DFT results

Crystal	Space group	System	Method	Calculated band gap [eV]	experiment
rhombohedral yttrium(III) oxide	R-3c	-	HSE06 hybrid DFT	6.1	Y2O3 (Ia-3): band gap 5.6 eV (approximate)
Be2Si2As3P	Pm	-	rSCAN	0.8	-
RhCo	-	(110)-oriented slab, film thickness ~9 Å, {100}-oriented with respect to the parent cubic axes, Ni in place of the outermost Co	HSE06 hybrid DFT	0.0	-
tetragonal Mg2ScZn (110) surface	P4mm	slab thickness = 8.9 Å	HSEsol	0.0	-
trigonal GaAl2N3	P31m	-	sX-LDA	4.4	GaAl2N3 (alloy, P63mc): band gap 4.87 eV (film, optical transmittance and reflectance)
tetragonal Ca4Sn2N (001) surface	I41/amd	slab thickness = 21.5 Å	HSE06 hybrid DFT	0.0	-
orthorhombic ScNiSn (100) surface	Pnma	slab thickness = 6.6 Å	GGA-PBEsol	0.0	-
monoclinic Ga2Ti2O7	P21/c	-	HSEsol	5.2	-